{"formula": "ordered Ga0.5Al0.5P0.75As0.25", "sg": "R3m, no. 160", "xc": "AM05", "remark": "doubtful: it includes the strain energy of another functional's geometry", "ΔHf [eV atom⁻¹]": -0.4}
{"formula": "scandium orthoniobate", "sg": "C2/m, no. 12", "xc": "r2SCAN", "ΔHf [eV atom⁻¹]": -3.3}
{"formula": "AuPdPtHf", "sg": "I-4m2, no. 119", "xc": "r²SCAN+rVV10", "ΔHf [eV atom⁻¹]": -0.9}
{"formula": "OsRuSe4", "sg": "P21/c", "xc": "LDA", "remark": "doubtful: it includes the strain energy of another functional's geometry", "ΔHf [eV atom⁻¹]": -0.4}
{"formula": "PdSr2Ba2", "sg": "P4/mmm, no. 123", "xc": "rSCAN", "remark": "doubtful: it includes the strain energy of another functional's geometry", "ΔHf [eV atom⁻¹]": -0.3}
{"formula": "GeSSe", "sg": "Cc", "xc": "MS1", "ΔHf [eV atom⁻¹]": -0.3}
{"formula": "ordered VSi0.75Ge0.25S", "sg": "I-42m, no. 121", "xc": "SCAN", "remark": "doubtful: it includes the strain energy of another functional's geometry", "ΔHf [eV atom⁻¹]": -0.5}
{"formula": "yttrium orthotantalate", "sg": "Cmc21, no. 36", "xc": "HSE06", "ΔHf [eV atom⁻¹]": -3.3, "experimental value": "YTaO4 (M' monoclinic, P2/c): formation enthalpy -2067 kJ/mol (powder, 298 K, oxide melt solution calorimetry with literature oxide enthalpies)"}
{"formula": "TiSc", "sg": "P-6m2, no. 187", "case": "(1+1) SL", "xc": "LDA", "ΔHf [eV atom⁻¹]": 0.1}
{"formula": "VMgCl6", "sg": "R-3, no. 148", "xc": "MACE-MPA-0 (machine-learned potential)", "ΔHf [eV atom⁻¹]": -1.4}
{"formula": "Al2Ti2Zr", "sg": "P4/mbm, no. 127", "xc": "PBEsol", "ΔHf [eV atom⁻¹]": -0.3}
{"formula": "Al3Cu4Ti", "sg": "I4/mmm, no. 139", "xc": "LDA", "remark": "doubtful: it includes the strain energy of another functional's geometry", "ΔHf [eV atom⁻¹]": -0.2}
{"formula": "SnRu3Sc2", "sg": "P-3m1, no. 164", "xc": "r2SCAN", "ΔHf [eV atom⁻¹]": -0.6}
{"formula": "NbRbCs2Se3Te", "sg": "Cm, no. 8", "xc": "r2SCAN", "ΔHf [eV atom⁻¹]": -1.3}
{"formula": "CdZrMg", "sg": "P4/nmm, no. 129", "xc": "PET-OMat-S (machine-learned potential)", "ΔHf [eV atom⁻¹]": -0.1}
{"formula": "Zr3PtSSe7", "sg": "P3m1, no. 156", "xc": "TM", "remark": "doubtful: it includes the strain energy of another functional's geometry", "ΔHf [eV atom⁻¹]": -1.2}
{"formula": "LiHTe", "sg": "Ama2, no. 40", "xc": "RPA@r²SCAN", "ΔHf [eV atom⁻¹]": -0.5}
{"formula": "Ni3Rh2", "sg": "Immm, no. 71", "xc": "LDA", "remark": "doubtful: it includes the strain energy of another functional's geometry", "ΔHf [eV atom⁻¹]": 0.1}
{"formula": "B2 rhodium aluminide", "sg": "Pm-3m, no. 221", "xc": "HSE06", "remark": "doubtful: it includes the strain energy of another functional's geometry", "ΔHf [eV atom⁻¹]": -1.4, "experimental value": "formation enthalpy -212.7 kJ/mol (powder, direct synthesis calorimetry)"}
{"formula": "In3Hg2CdSb3Se3", "sg": "Cm, no. 8", "xc": "r2SCAN", "ΔHf [eV atom⁻¹]": -0.3}
{"formula": "ordered Ga0.5Al0.5As0.25Sb0.75", "sg": "Cm, no. 8", "xc": "PET-OMat-S (machine-learned potential)", "ΔHf [eV atom⁻¹]": -0.2}
{"formula": "Al3GaN3Sb", "sg": "Cm, no. 8", "xc": "TM", "ΔHf [eV atom⁻¹]": -0.5}
{"formula": "CaAsN", "sg": "P21/m, no. 11", "xc": "rev-vdW-DF2", "ΔHf [eV atom⁻¹]": -0.7}
{"formula": "Ti2CdO5", "sg": "Cmcm, no. 63", "xc": "r2SCAN", "ΔHf [eV atom⁻¹]": -2.7}
{"formula": "barium metatantalate", "sg": "P-31m, no. 162", "xc": "r2SCAN", "ΔHf [eV atom⁻¹]": -3.3}
{"formula": "Hf2Zr2VMoNi2", "sg": "I4mm", "xc": "PET-OMat-S (machine-learned potential)", "ΔHf [eV atom⁻¹]": -0.2}
{"formula": "Cd4ZnSe5", "sg": "I-4m2", "xc": "MS2", "remark": "doubtful: it includes the strain energy of another functional's geometry", "ΔHf [eV atom⁻¹]": -0.6}
{"formula": "CuBa2S3", "sg": "Immm, no. 71", "xc": "MACE-MPA-0 (machine-learned potential)", "ΔHf [eV atom⁻¹]": -1.4}
{"formula": "FrRuF6", "sg": "R-3m", "xc": "PBEsol", "ΔHf [eV atom⁻¹]": -2.1}
{"formula": "InAgSeTe", "sg": "R3m, no. 160", "xc": "PET-OMat-S (machine-learned potential)", "ΔHf [eV atom⁻¹]": -0.3}
{"formula": "Co2LuLaSi2", "sg": "Imma, no. 74", "xc": "rMS-RPBEl", "remark": "doubtful: it includes the strain energy of another functional's geometry", "ΔHf [eV atom⁻¹]": -0.7}
{"formula": "PbSn2Cu3", "sg": "R32, no. 155", "xc": "PBEsol", "ΔHf [eV atom⁻¹]": 0.0}